Computed values

monoclinic aluminum niobate (C2/m)
functional: HSE06@PBE
theoretical bandgap energy: 5.64 eV

Ag2CuIn (I-4m2)
functional: AM05
theoretical bandgap energy: 0.00 eV

Hf1 O9 Sr3 Ti2 (P4/mmm)
functional: rSCAN
theoretical bandgap energy: 2.09 eV

S1 Se1 W1 (P-3m1), P-3m1 chemical order, 15% hetero-pairs
functional: PBE0@PBE
theoretical bandgap energy: 1.95 eV
experiment: S1 Se1 W1 (P3m1): optical gap 1.9 eV (film, 1 layer, 0 K, photoluminescence)